Simulation summary

Mg1 Pb3 Se5 Sn1 (#160) was studied in DFT-PBEsol, where its calculated VBM–CBM gap equals 0.0 eV. Within sX-LDA, Be1 P4 Si2 Zn1 (#39) is found to have a calculated VBM–CBM gap of 0.3 eV. O6 Sn1 Sr1 Te1 (#149) was studied in DFT-HSE06, where its calculated VBM–CBM gap equals 4.7 eV. Mo1 Se6 Sn1 Zr1 (#156) was studied in DFT (LDA), where its calculated VBM–CBM gap equals 0.0 eV. Ni1 Pt1 Ru4 (#6) was studied in HSEsol, where its calculated VBM–CBM gap equals 0.0 eV. Within WC, Co1 Cr2 (#227) is found to have a calculated VBM–CBM gap of 0.0 eV. As1 Ca1 P2 (#2) was studied in GW (G₀W₀@r2SCAN), where its calculated VBM–CBM gap equals 1.2 eV. C4 N1 Ti4 W1 (#166) was studied in TM, where its calculated VBM–CBM gap equals 0.0 eV. Al3 As5 Ga4 P2 (#160) was studied in DFT-HSE06, where its calculated VBM–CBM gap equals 1.8 eV. C1 Si1 Zr2 (#194) (-0.5% biaxial strain in the (0001) plane) was studied in r2SCAN-L, where its calculated VBM–CBM gap equals 0.0 eV. Within DFT (LDA), BaMgCu2P2 (P-3m1) (+1.5% biaxial strain in the (10-10) plane) is found to have a calculated VBM–CBM gap of 0.0 eV. Pt2NiCu2Al5 (Cm) was studied in vdW-DF2, where its calculated VBM–CBM gap equals 0.0 eV. Within HISS, Ca2 S3 Se3 Sn4 (#10) is found to have a calculated VBM–CBM gap of 0.9 eV. CoPt2Cu3 (Pmmm) (+0.5% biaxial strain in the (001) plane) was studied in DFT-r2SCAN, where its calculated VBM–CBM gap equals 0.0 eV. NiAs-type vanadium monosulfide (#194) (at 5 GPa) was studied in vdW-DF3-opt1, where its calculated VBM–CBM gap equals 0.0 eV. When GaPO4 (P3121) is measured, the band gap is 7.1 eV. CrVO4-type GaPO4 (Cmcm) was studied in evGW0@r2SCAN, where its calculated VBM–CBM gap equals 6.5 eV. Ru3Ir3Co (Cm) (spins 120° spiral) was studied in DFT-PBEsol, where its calculated VBM–CBM gap equals 0.0 eV. Within HSE06+D3(BJ), C₂₄H₁₈N₆ (#2) (at 0.5 GPa) is found to have a calculated VBM–CBM gap of 0.5 eV. Within DFT-PBEsol, Hf2NbIn (Cmcm) is found to have a calculated VBM–CBM gap of 0.0 eV. Within evGW0@r2SCAN, C1 N1 (#58) is found to have a calculated VBM–CBM gap of 5.9 eV. C₆H₁₈Cr₂N₁₂ (#148) (+1.6% uniaxial strain along [1-100], other dimensions held) was studied in r2SCAN0, where its calculated VBM–CBM gap equals 6.1 eV. Within DFT (LDA), C₆H₄F₄Br₂N₂ (#2) is found to have a calculated VBM–CBM gap of 3.0 eV. Within WC, Co1 Ni5 S8 (#216) (+0.8% uniaxial strain along [110]) is found to have a calculated VBM–CBM gap of 0.0 eV. Mo1 S1 Se3 Te2 W2 (#1) (P1 order with 38% unlike pairs) was studied in evGW0@r2SCAN, where its calculated VBM–CBM gap equals 1.4 eV. Within DFT-PBEsol, CdZnO2 (P3m1) (+0.5% uniaxial strain along [1-100]) is found to have a calculated VBM–CBM gap of 0.0 eV. Within vdW-DF-cx, Au6Pd2Sn3Sb (Pmm2) (on the lattice of Ni6Pd2Sn3Sb) is found to have a calculated VBM–CBM gap of 0.0 eV. Co6 Pd1 Pt1 (#123) (+3.6% uniaxial strain along [110]) was studied in PBEsol+SOC, where its calculated VBM–CBM gap equals 0.0 eV. Ag1 Cu1 Ni4 (#38) was studied in DFT-HSE06, where its calculated VBM–CBM gap equals 0.0 eV. C₆H₄ClN₃ (#2) (at 1 GPa) was studied in B3PW91, where its calculated VBM–CBM gap equals 4.1 eV. La2SbS (Imma) was studied in DFT-PBEsol, where its calculated VBM–CBM gap equals 0.0 eV. Within DFT-HSE06, Zr₂InN MAX phase (+1% uniaxial strain along [0001], other dimensions held) is found to have a calculated VBM–CBM gap of 0.0 eV. Within DFT-HSE06, Ag1 As2 Ca1 (#129) (remark: doubtful: it relaxed to a cell whose proportions differ from the given one's by over 8%) is found to have a calculated VBM–CBM gap of 0.0 eV.